First-principles data

HSE06 run on tetragonal potassium niobate, under uniaxial strain of -3% in the [001] direction (remark: without LO-TO splitting) finished: maximum zone-center phonon frequency (no LO-TO splitting) = 611 cm⁻¹; vs experiment: unstrained KNbO3 (orthorhombic perovskite, Amm2): highest zone-centre phonon = 600 cm⁻¹ (ceramic, 300 K, Raman)
HISS run on CdY2Ag (P4/mmm, No. 123), under biaxial strain of -2.4% in the (001) plane (remark: without LO-TO splitting) finished: maximum zone-center phonon frequency (no LO-TO splitting) = 153 cm⁻¹
HSE06+D3(BJ) run on Al2S3 (C2/m) (remark: without LO-TO splitting) finished: maximum zone-center phonon frequency (no LO-TO splitting) = 561 cm⁻¹
PBEsol run on Cu2Sb-type MnAlGe (P4/nmm), at 10 GPa (remark: without LO-TO splitting) finished: maximum zone-center phonon frequency (no LO-TO splitting) = 373 cm⁻¹
r2SCAN run on Ga7P2As2Sb3 (R3m) (remark: without LO-TO splitting) finished: maximum zone-center phonon frequency (no LO-TO splitting) = 355 cm⁻¹
GFN1-xTB (tight binding) run on GeBi4Te7 (P-3m1, No. 164), [1-100], [0001] shear strain component = +4.5% (remark: without LO-TO splitting) finished: maximum zone-center phonon frequency (no LO-TO splitting) = 198 cm⁻¹
r2SCAN run on MnCoZn4 (P4/mmm, No. 123), uniaxial strain ∥ [100]: -3%, transverse dimensions constant (remark: doubtful; without LO-TO splitting) finished: maximum zone-center phonon frequency (no LO-TO splitting) = 244 cm⁻¹
MACE-MPA-0 (machine-learned potential) run on L12 Pt3Sn (Pm-3m, No. 221) (remark: without LO-TO splitting) finished: maximum zone-center phonon frequency (no LO-TO splitting) = 160 cm⁻¹